GGA-PBE gives CrMnPGe (P3m1, no. 156) (remark: not the ground state) a net spin moment of 0.58 μB/atom. LDA gives ordered InTe0.5Se0.25S0.25 (P3m1, no. 156) (-1% biaxial strain in the (0001) plane) (remark: doubtful: the gap is so narrow that the bands may be crossed or inverted) a calculated Eg of 0.13 eV. GGA-PBE gives ordered BaZr0.5Ti0.5O3 (P4/mmm, no. 123) (+3% biaxial strain in the (110) plane) a V/N of 14.7 Å3/atom. HSE06@PBE predicts that ordered Mg0.25Cd0.25Zn0.5O (Pmm2, no. 25) has a calculated min. direct gap of 2.407 eV. GGA-PBEsol predicts that a two-dimensional (2D) nanosheet of scandium chloride (ScCl3) has an electron affinity χ of 4.22 eV. LDA gives MgCuP (Pnma, no. 62) (remark: without LO-TO splitting) a highest Γ-point phonon frequency of 358 cm-1. GGA-PBE gives Ag3Cu3Sn2 (Pm, no. 6) (+2% biaxial strain in the (001) plane) an a-axis length of 5.040 angstrom, a lattice constant b of 4.609 angstrom, a lattice constant c of 5.938 angstrom, a calculated density of 9.050 g/cm³, a ⟨dNN⟩ of 2.742 angstrom and a minimum first-shell distance around Cu of 2.645 angstrom. When unstrained MgF2 (P42/mnm) is measured, the volume is 10.73 Å³/atom (diffraction). PBE+D3 predicts that rutile magnesium fluoride (P4_2/mnm, no. 136) (-3.6% biaxial strain in the (001) plane) has a V/N of 10.9 Å3/atom.